DFT results

r2SCAN gives rhombohedral intermetallic Nb4Re (R-3m) a heat of formation of -0.20 eV atom⁻¹.
r2SCAN predicts that tetragonal ordered CdGe0.5Si0.5P2 (I-4) has an electronic dielectric permittivity ε_el (r2SCAN meta-GGA) of 10.20.
r2SCAN gives a (023)-oriented surface of orthorhombic Y4AgS2 (yttrium silver sulfide) (Cmcm) a surface energy σ of 1.01 J m-2.
HSE06 with spin-orbit coupling where it matters, at 300 K gives rhombohedral ZnInPSe (R3m) a HSE06 density-of-states hole mass m_dh of 0.54 m₀.
PBEsol predicts that Cu8Mg4Ge4Te15Cl (Cm) has a heat of formation of -0.24 eV atom⁻¹.
r2SCAN gives tetragonal intermetallic Sc2MgGa2 (P4/mbm) a shear modulus G of 50 GPa and a Young modulus of 123 GPa.
r2SCAN predicts that Sc5SnTe5 (C2/m) has an equilibrium crystal shape (ECS) elongation of 1.07, a flatness of the crystal's equilibrium form of 1.12, a Wulff area fraction of the main facet family of 37 %, an area-weighted mean surface energy from the Wulff construction of 0.46 J m-2, a formation energy of a 5-nanometer particle of -1.172 eV atom⁻¹ and an equilibrium morphology sphericity of 0.83.
r2SCAN+rVV10 predicts that rhombohedral Zr2AsTe2 (R-3m) has a computed energy band gap of 0.00 eV.
r2SCAN gives the (021) surface of Sc3CO2 (C2/m) a work function of 2.39 eV.
r2SCAN gives AgCuZnSnTe4 (I-4) a ρ of 5.91 g/cm3, a formation energy with respect to competing phases of 0 meV/atom and a crystal binding energy relative to isolated atoms of 2.85 eV atom⁻¹.
r2SCAN gives orthorhombic intermetallic Lu3Ag4Sn4 (Immm) a heat of formation of -0.40 eV atom⁻¹.
r2SCAN+rVV10 predicts that monoclinic MnHg8As7P8 (Cm) has a shear modulus G of 11 GPa and a Young modulus of 30 GPa.
r2SCAN, averaged at 300 K, over all directions gives tetragonal ordered Mg0.25Cd0.25Zn0.5O (I-42m) a ⟨m_h*⟩ of 1.76 m₀.
r2SCAN gives orthorhombic intermetallic MnCo2Ga8 (Cmmm) an equilibrium crystal shape (ECS) elongation of 1.13, a flatness of the crystal's equilibrium form of 1.01, a Wulff area fraction of the main facet family of 23 %, an area-weighted mean surface energy from the Wulff construction of 1.16 J m-2, a formation energy of a 5-nanometer particle of 0.000 eV atom⁻¹ and an equilibrium morphology sphericity of 0.95.
r2SCAN+rVV10 gives orthorhombic TeO2 (P212121) an incompressibility of 35 GPa. In the lab, TeO2 (tetragonal, P41212) shows a bulk modulus of 47.35 GPa (298 K, adiabatic, Hill average from single-crystal constants, ultrasonic pulse).
r2SCAN gives a (210)-oriented surface of cubic antiperovskite Mn3CuN a surface energy σ of 1.81 J m-2.
r2SCAN gives tetragonal Sc3Si (scandium silicide) (P42/n) (remark: the magnetic order is undecided) a magnetic moment of 0.31 Bohr magnetons per atom.
r2SCAN gives a (10-10)-oriented surface of hexagonal K6MgO4 (potassium magnesium oxide) (P63mc) a valence band maximum below the vacuum level of 1.69 eV.
HSE06 predicts that tetragonal ordered CdSn0.5Si0.5As2 (I-4) has a computed energy band gap of 0.92 eV.
LDA predicts that AuCu3-type PrSn3 has a V/N of 25.6 Å³/atom. As measured, PrSn3 (Pm-3m) has a volume of 26.22 Å³/atom (diffraction).
r2SCAN+rVV10 gives the neutral Cu vacancy (V_Cu) in tetragonal intermetallic Y2Cu2Ag (P4/mbm) a change in net magnetic moment per vacancy of 0.36 μB.
r2SCAN+U gives orthorhombic BaNpO4 (barium neptunium oxide) (Pbcm) a reaction energy for O2 evolution of 3.86 eV per molecule and a first-step weight loss due to O2 release of 1.8 %.
the study of a defect (r2SCAN, against HSE06's band edges) predicts that Mg incorporated on the Ga sublattice (Mg_Ga) in tetragonal CuZn2GaTe4 (copper zinc gallium telluride) (I-42m) has a formation energy of the defect with the Fermi level at mid-gap, under growth conditions that favour it of -0.01 eV.
r2SCAN gives a (111)-oriented surface of orthorhombic NiPdSi2 (nickel palladium silicide) (Pmn21) (spin polarisation off) a surface energy σ of 1.45 J m-2.